Simulation summary

Zr6Pd7Al16 in Fm-3m by DFT (r2SCAN) -> mean atomic volume 16.3 Å^3/atom
Yb2Fe3O7 in P6_3/mmc by DFT (r2SCAN) -> mean atomic volume 12.2 Å^3/atom
CuGeAsSe in Pca2_1 by DFT (r2SCAN) -> mean atomic volume 21.7 Å^3/atom
HoY3Fe4Ge8O28 in P1 by DFT (PBEsol) -> mean atomic volume 12.3 Å^3/atom
La2BiMn6Rh7O24 in R-3 by hybrid DFT (HSE06) -> mean atomic volume 10.8 Å^3/atom
Zr36CrGe17N18 in P-6m2 by DFT (r2SCAN) -> mean atomic volume 15.9 Å^3/atom
alpha-Na2UO4 by hybrid DFT (HSE06) -> mean atomic volume 14.0 Å^3/atom [measured: Na2UO4 (Pccn): volume 14.49 Å³/atom (diffraction)]
Al2MoO6 in P4_2/mnm by DFT (r2SCAN) -> mean atomic volume 9.6 Å^3/atom
Y5SiS4 in I4/m by r2SCAN+rVV10 -> mean atomic volume 21.8 Å^3/atom
NdTaO4 in C2/c by DFT (r2SCAN) -> mean atomic volume 13.3 Å^3/atom [measured: volume 13.06 Å³/atom (diffraction)]
Ga2SeS2 in I4_1md by r2SCAN+rVV10 -> mean atomic volume 24.3 Å^3/atom
Dy2O2(CO3) in Cmcm by DFT (r2SCAN) -> mean atomic volume 12.0 Å^3/atom
ordered Mg0.4Cd0.2Zn0.4Te in C2 by r2SCAN+rVV10 -> mean atomic volume 31.4 Å^3/atom
GeS2 in C2/c by r2SCAN+rVV10 -> mean atomic volume 23.3 Å^3/atom [measured: GeS2 (I-42d): volume 22.88 Å³/atom (diffraction)]
Y5Ge3 in P6_3/mcm by r2SCAN+rVV10 -> mean atomic volume 24.9 Å^3/atom
Zr2NbC3 in Pnma by DFT (r2SCAN) -> mean atomic volume 12.4 Å^3/atom
PtIn in P6_3/mmc by revTPSS -> mean atomic volume 19.9 Å^3/atom
ordered Ga0.25Al1.75O3 in R-3 by hybrid DFT (HSE06) -> mean atomic volume 8.6 Å^3/atom
NbMn2Pd9 in P4/mmm by DFT (r2SCAN) -> mean atomic volume 15.0 Å^3/atom
pyrochlore Nd2Sn2O7 by r2SCAN0 -> mean atomic volume 13.3 Å^3/atom
TaSi in Cmcm by DFT (r2SCAN) -> mean atomic volume 15.1 Å^3/atom
Mn2FeGaN in C2/m by DFT (r2SCAN) -> mean atomic volume 12.0 Å^3/atom
Cu2ZnSiTe2S2 in C2 by DFT (r2SCAN) -> mean atomic volume 21.9 Å^3/atom
Bi3ScO6 in Ia-3 by DFT (r2SCAN) -> mean atomic volume 15.8 Å^3/atom